monoclinic C<sub>2</sub>H<sub>9</sub>N<sub>11</sub>O<sub>8</sub> (C2/c) | r2SCAN+D3(BJ) | cell volume per atom 9.0 Å^3/atom [experiment: volume 9.28 Å³/atom (150 K, diffraction)]
CdZn5SSe5 (P3m1), -2.4% uniaxial strain along [11-20], other dimensions held | HSE06 hybrid DFT | theoretical electronic band gap 2.29 eV
monoclinic PtVMoS<sub>6</sub> (Cm) | DFT-LDA | theoretical electronic band gap 0.00 eV
orthorhombic MoAg<sub>2</sub>Co (Cmcm) | r2SCAN meta-GGA | mean density of states in a window of roughly ±0.2 eV centred on E<sub>F</sub> 0.976 states/eV per atom
orthorhombic Ba<sub>2</sub>TiSTe<sub>2</sub>Se (Immm) | MS2 | mean density of states in a window of roughly ±0.2 eV centred on E<sub>F</sub> 0.128 states/eV per atom
trigonal PtZrSnSe<sub>6</sub> (P312) | r2SCAN+rVV10 | formation enthalpy -0.74 eV per atom
monoclinic HgN<sub>2</sub> (C2/m) | DFT (PBEsol) | theoretical electronic band gap 0.76 eV
monoclinic TaNb<sub>2</sub>Ru<sub>8</sub>Co (Cm) | DFT (PBEsol) | cell volume per atom 14.0 Å^3/atom
triclinic CuZnGaSe<sub>3</sub> (P1), Cm ordering, 71% unlike pairs | BEEF-vdW | theoretical electronic band gap 0.15 eV
cubic AuAgSn<sub>4</sub> (Fd-3m) | r2SCAN meta-GGA | cell volume per atom 25.4 Å^3/atom
ZrNb2Mn (P4/mmm), +1.5% uniaxial strain along [110] | r2SCAN meta-GGA | cell parameter a 3.091 Å | lattice parameter c 7.274 Å | density 7.935 g/cm^3 | average nearest-neighbour interatomic distance 2.727 Å | shortest Nb–neighbor distance in the first coordination shell 2.621 Å | maximum first-shell Nb–neighbour separation r<sub>max</sub> 3.091 Å
monoclinic Fr<sub>4</sub>NaAg<sub>3</sub>S<sub>4</sub> (C2/m) | r2SCAN meta-GGA | orientationally averaged effective hole mass (harmonic average) 1.239 m₀